Computed values

Cd3Be3SSe5 [P3m1, #156] by WC -> volume 21.5 Å³ per atom
PdPt3 [Pm-3m, #221] by DFT-PBEsol -> volume 14.9 Å³ per atom
L10 PtCo [P4/mmm, #123] by DFT-PBEsol (remark: not the ground state) -> volume 12.8 Å³ per atom [measured: volume = 13.34 Å³/atom (diffraction)]
Si3CGe2 [P3m1] by PET-OMat-S (machine-learned potential) -> volume 17.7 Å³ per atom
silicon diselenide [Ibam, #72], [001] axis strained uniaxially by -2.4% by PET-OMAD-S+D3(BJ) (machine-learned potential) -> volume 24.3 Å³ per atom [measured: unstrained SiSe2 (Ibam): volume = 28.28 Å³/atom (diffraction)]
InGa2N3 [C222_1, #20] by GFN1-xTB (tight binding) -> volume 14.1 Å³ per atom
InB7N8 [Cmm2, #35] by PBE+D3(BJ) -> volume 9.9 Å³ per atom
NiSi2 [Fm-3m] by DFT-PBE -> volume 13.5 Å³ per atom [measured: volume = 13.17 Å³/atom (diffraction)]
Pd6Ge2Si [P-6, #174], biaxially strained by -2.4% in the (0001) plane by DFT-r2SCAN -> volume 14.7 Å³ per atom
ordered In0.5Ga0.5Se [R3m, #160], biaxially strained by -1.6% in the (0001) plane by PBEsol+D3(BJ) -> volume 24.5 Å³ per atom
10H-silicon carbide [P3m1, #156], biaxially strained by +2.4% in the (0001) plane by DFT-PBEsol -> volume 10.8 Å³ per atom [measured: unstrained SiC (P3m1): volume = 10.34 Å³/atom (diffraction)]
BaPbTi2O6 [P4/mmm, #123], under 5 GPa pressure by DFT-PBEsol -> volume 12.0 Å³ per atom